{"formula": "Ge₂I₃S₂Sb", "sg": "Cmcm", "case": "at 2 GPa", "xc": "rev-vdW-DF2", "lattice constant a [Å]": 4.088, "lattice constant b [Å]": 13.28, "lattice constant c [Å]": 15.49, "density [g/cm³]": 5.623, "mean distance to the nearest neighbour [Å]": 2.738, "shortest distance from I to its first shell of neighbours [Å]": 2.996}
{"formula": "Hf2Ta3WC6", "sg": "Cm", "case": "+2% biaxial strain in the (001) plane", "xc": "PBE", "lattice constant a [Å]": 14.17, "lattice constant b [Å]": 3.256, "lattice constant c [Å]": 6.313, "density [g/cm³]": 13.57, "mean distance to the nearest neighbour [Å]": 2.250, "shortest distance from Hf to its first shell of neighbours [Å]": 2.265}
{"formula": "CoCu2Al2", "sg": "R3m", "case": "-1% biaxial strain in the (0001) plane", "xc": "PBE", "lattice constant a [Å]": 2.687, "lattice constant c [Å]": 31.14, "density [g/cm³]": 6.140, "mean distance to the nearest neighbour [Å]": 2.512, "shortest distance from Co to its first shell of neighbours [Å]": 2.439, "longest distance from Co to its first shell of neighbours [Å]": 2.687}
{"formula": "gold dioxide", "sg": "Cmcm", "xc": "PBE+D3(BJ)", "lattice constant a [Å]": 3.044, "lattice constant b [Å]": 10.72, "lattice constant c [Å]": 5.113, "density [g/cm³]": 9.114, "mean distance to the nearest neighbour [Å]": 1.991, "shortest distance from Au to another atom [Å]": 1.989}
{"formula": "tungsten(IV) sulfide", "sg": "P6₃/mmc", "case": "+1.2% biaxial strain in the (0001) plane", "xc": "PBE+D3(BJ)", "lattice constant a [Å]": 3.191, "lattice constant c [Å]": 12.08, "density [g/cm³]": 7.733, "mean distance to the nearest neighbour [Å]": 2.415, "shortest distance from W to its first shell of neighbours [Å]": 2.415, "longest distance from W to its first shell of neighbours [Å]": 2.415, "experiment": "unstrained WS2 (hexagonal, P63/mmc): a = 3.155, c = 12.35 Å; unstrained WS2 (tungstenite, hexagonal, P63/mmc): density 7.5 g/cm³ (283 K)"}
{"formula": "Sr2HfSnO6", "sg": "I4/m", "case": "-1.5% biaxial strain in the (001) plane", "xc": "PBEsol", "lattice constant a [Å]": 5.613, "lattice constant c [Å]": 8.299, "density [g/cm³]": 7.221, "mean distance to the nearest neighbour [Å]": 2.150, "shortest distance from Hf to its first shell of neighbours [Å]": 2.038, "longest distance from Hf to its first shell of neighbours [Å]": 2.068}
{"formula": "Co5Pt3Pd2", "sg": "P2/m", "case": "spins ferromagnetic", "xc": "PBEsol", "lattice constant a [Å]": 6.435, "lattice constant b [Å]": 2.641, "lattice constant c [Å]": 7.797, "density [g/cm³]": 14.17, "mean distance to the nearest neighbour [Å]": 2.611, "β of the conventional cell [°]": 104.9}
{"formula": "In2Ga2AlP5", "sg": "R3m", "case": "-1.2% biaxial strain in the (0001) plane", "xc": "r2SCAN", "lattice constant a [Å]": 3.934, "lattice constant c [Å]": 49.30, "density [g/cm³]": 4.154, "mean distance to the nearest neighbour [Å]": 2.400, "shortest distance from Al to its first shell of neighbours [Å]": 2.365, "longest distance from Al to its first shell of neighbours [Å]": 2.393}
{"formula": "CdSSeZn", "sg": "P3m1", "case": "+1% biaxial strain in the (0001) plane", "xc": "PBE", "lattice constant a [Å]": 4.161, "lattice constant c [Å]": 6.712, "density [g/cm³]": 4.766, "mean distance to the nearest neighbour [Å]": 2.450, "shortest distance from Cd to its first shell of neighbours [Å]": 2.560, "longest distance from Cd to its first shell of neighbours [Å]": 2.682}
{"formula": "Ge₂SiSn", "sg": "Cm", "case": "-3% uniaxial strain along [100]", "xc": "PBE", "lattice constant a [Å]": 13.42, "lattice constant b [Å]": 4.195, "lattice constant c [Å]": 7.300, "density [g/cm³]": 4.785, "mean distance to the nearest neighbour [Å]": 2.483, "shortest distance from Si to its first shell of neighbours [Å]": 2.404}
{"formula": "chalcopyrite CuInSe2", "sg": "I-42d", "case": "-1.5% biaxial strain in the (001) plane", "xc": "PBEsol", "lattice constant a [Å]": 5.676, "lattice constant c [Å]": 11.83, "density [g/cm³]": 5.862, "mean distance to the nearest neighbour [Å]": 2.441, "shortest distance from Se to its first shell of neighbours [Å]": 2.385, "longest distance from Se to its first shell of neighbours [Å]": 2.611, "experiment": "unstrained CuInSe2 (chalcopyrite, I-42d): density 5.77 g/cm³; unstrained CuInSe2 (I-42d): a = 5.784, c = 11.627 Å (powder)"}
{"formula": "As₂Ga₂In₂PSb", "sg": "Pmm2", "case": "+1.6% uniaxial strain along [001]", "xc": "PBEsol", "lattice constant a [Å]": 4.165, "lattice constant b [Å]": 8.347, "lattice constant c [Å]": 6.034, "density [g/cm³]": 5.317, "mean distance to the nearest neighbour [Å]": 2.507, "shortest distance from As to its first shell of neighbours [Å]": 2.492}
{"formula": "AlGaP2", "sg": "P-4m2", "case": "-0.75% uniaxial strain along [110]", "xc": "PBE", "lattice constant a [Å]": 3.888, "lattice constant c [Å]": 5.513, "density [g/cm³]": 3.161, "mean distance to the nearest neighbour [Å]": 2.381, "shortest distance from Al to its first shell of neighbours [Å]": 2.380, "longest distance from Al to its first shell of neighbours [Å]": 2.380}
{"formula": "intermetallic LaYAu₂Bi₄", "sg": "P4mm", "xc": "PBEsol", "lattice constant a [Å]": 4.647, "lattice constant c [Å]": 9.658, "density [g/cm³]": 11.61, "mean distance to the nearest neighbour [Å]": 3.107}
{"formula": "HgRuP2", "sg": "R3m", "case": "at 3 GPa", "xc": "r2SCAN", "lattice constant a [Å]": 3.802, "lattice constant c [Å]": 19.27, "density [g/cm³]": 7.510, "mean distance to the nearest neighbour [Å]": 2.275, "shortest distance from Hg to its first shell of neighbours [Å]": 2.484, "longest distance from Hg to its first shell of neighbours [Å]": 2.541}
{"formula": "Mg₈S₇Se", "sg": "P3m1", "case": "-1% uniaxial strain along [0001]", "xc": "PBEsol", "lattice constant a [Å]": 4.037, "lattice constant c [Å]": 25.93, "density [g/cm³]": 2.259, "mean distance to the nearest neighbour [Å]": 2.446, "shortest distance from S to its first shell of neighbours [Å]": 2.434, "longest distance from S to its first shell of neighbours [Å]": 2.454}